Bi₂Na₅ in #166 by r²SCAN => density 4.44 g/cc, decomposition energy (negative if stable) 82 meV/atom, crystal binding energy relative to isolated atoms 1.83 eV atom⁻¹, density of states at the Fermi level 0.28 per eV per atom
Mn₃Sr₂AsP₃ in #44 by r²SCAN => average volume per atom 20.8 Å^3/atom
PbGeTe₃ in #162 by r²SCAN+rVV10 => formation enthalpy -0.17 eV atom⁻¹
CoFeO₅As in #15 by PBE+U => computed band gap 1.49 eV
Fe₂Ca₂O₅ in #46 by r²SCAN+U => density 4.04 g/cc, decomposition energy (negative if stable) -14 meV/atom [observed: Fe2Ca2O5 (srebrodolskite, Pnma): density = 4.03 g/cm³ (calculated from X-ray cell)]
InSc₂Cl₃F₄ in #71 by r²SCAN+rVV10 => elastic shear modulus 11 GPa, elastic modulus 30 GPa
LuNaCs₂Cl₆ double perovskite by PBE0 => average volume per atom 31.2 Å^3/atom
NaAgC₂N₂ in #15 by r²SCAN => average volume per atom 17.1 Å^3/atom [observed: volume = 17.61 Å³/atom (diffraction)]
Na2FeCl4 in Cmmm by r²SCAN+rVV10 => average volume per atom 23.2 Å^3/atom
FeCo₂SbO₆ in #146 by r²SCAN+U => total magnetic moment per atom 0.00 μB/atom
Sr2BiFeO6 in Fm-3m by r²SCANh => total magnetic moment per atom 0.00 μB/atom
BeK₂P₂ in #36 by r²SCAN+rVV10 => average volume per atom 22.6 Å^3/atom
Al₄NiCeGe₂ in #166 by r²SCAN => total magnetic moment per atom 0.01 μB/atom
CaBeVN3 in P21 by r²SCAN => formation enthalpy -1.25 eV atom⁻¹
BeMo(111) surface in #63 by r²SCAN => work function 4.81 eV
Ni₆FeMgC in #216 by r²SCAN => computed band gap 0.00 eV
Ti6GaAl in P-6m2 by GGA-PBE => formation enthalpy -0.30 eV atom⁻¹
Ni₂ZrCaSb₂ in #115 by GGA-PBE => density 6.66 g/cc, decomposition energy (negative if stable) 4 meV/atom, crystal binding energy relative to isolated atoms 4.56 eV atom⁻¹
NbRbO₃ in #221 by r²SCAN => elastic shear modulus 127.9 GPa, elastic modulus 314 GPa
Fe₃Ba₂As₄ in #72 by r²SCAN => computed band gap 0.00 eV
VLiCs₂O₄ in #216 by GGA-PBE => density 4.24 g/cc, crystal binding energy relative to isolated atoms 4.82 eV atom⁻¹
delafossite AgLuO₂ by HSE => computed band gap 3.52 eV
NbHfC₂ in #166 by r²SCAN => formation enthalpy -0.88 eV atom⁻¹
TbHf3Ni4 in Pmm2, compare: mixture by BEEF-vdW against the same mixture => ΔE vs. competing-phase mixture (BEEF-vdW) 38 meV/atom
Co₆Pa₇Th₂ in #148 by r²SCAN => computed band gap 0.00 eV
GaLiSi₂O₆ in #5, temperature: 1200 by PET-MAD corrected by r²SCAN, by classical dynamics at 300 K => linear expansion coefficient α at room temperature from MD with a DFT-corrected force field 0.9 ppm/K
NiFe4Ti3O12 in P1 by r²SCAN+U (remark: the magnetic order is undecided) => total magnetic moment per atom 0.80 μB/atom
Ca₂Ge₂ICl₅ in #164 by r²SCAN+rVV10 => average volume per atom 28.8 Å^3/atom
NbHfYO₆ in #2 by GGA-PBE => formation enthalpy -3.22 eV atom⁻¹
AlCsPoTe in #24 by HSEsol => formation enthalpy -0.80 eV atom⁻¹
LiBH₄ in #159 by r²SCAN => average volume per atom 8.2 Å^3/atom
VNbK₂S₄ in #51 by r²SCAN+rVV10 => formation enthalpy -1.32 eV atom⁻¹